Computed values

Within r²SCAN, orthorhombic Pt3Au3NiSn in Amm2 is found to have a density of 17.27 g/cm³, a mean distance to the nearest neighbour of 2.760 Å, a lattice constant a of 3.909 Å, a lattice constant b of 8.076 Å, a lattice constant c of 8.243 Å and a mean distance from the Au site to its 12 nearest neighbours of 2.855 Å.
rhombohedral Al8As3Sb5 in R3m (R3m order with 25% unlike pairs) was studied in HSE, where its formation energy equals -0.38 eV/atom.
TaNi4 in R-3m was studied in HSE (remark: doubtful), where its volume equals 13.0 Å³/atom.
Mg2ZrPbO6 in R3 was studied in HSE, where its lattice constant a equals 5.323 Å, its lattice constant c equals 14.29 Å, its density equals 6.292 g/cm³, its mean distance to the nearest neighbour equals 2.049 Å, its shortest distance from Mg to its first shell of neighbours equals 2.044 Å and its longest distance from Mg to its first shell of neighbours equals 2.193 Å.
tetragonal TaRe2Ga in P4/mmm (on the lattice of TaMn2Ga) was studied in WC, where its density of states within about 0.2 eV of the Fermi level equals 0.678 states/eV per atom and its mean Fermi velocity equals 5.305 10⁵ m/s.
rhombohedral GaAl2B2P5 in R3m was studied in GGA-PBEsol, where its hole mass (harmonic mean over directions) equals 0.354 m_e and its median energy of the optical transitions equals 4.820 eV.
Cd3HgTe4 in Fmm2 was studied in HSE, where its volume equals 35.3 Å³/atom.
trigonal Co5Pt4Ni in P3m1 was studied in GGA-PBEsol (remark: doubtful), where its net magnetic moment equals 1.09 μB/atom.
hexagonal CaCo3CuB in P6/mmm (+1.5% biaxial strain in the (0001) plane, other dimensions held) was studied in PET-OMat-S (machine-learned potential), where its energy relative to the unstrained cell equals 4.061 meV/atom and its mean in-plane stress, positive in tension equals 3.289 GPa.
Within HSE, 84R-SiC is found to have a volume of 10.3 Å³/atom. Measurements on it find a volume of 10.34 Å³/atom (diffraction).
rhombohedral HfNbMoS6 in R3 was studied in GGA-PBEsol (remark: not the ground state), where its density of states within about 0.2 eV of the Fermi level equals 0.575 states/eV per atom, its spin polarisation near the Fermi level equals 3.12 % and its largest spin moment on one atom equals 1.307 μB.
Within MS1, triclinic VN4 in P-1 (remark: not the ground state) is found to have a net magnetic moment of 0.45 μB/atom.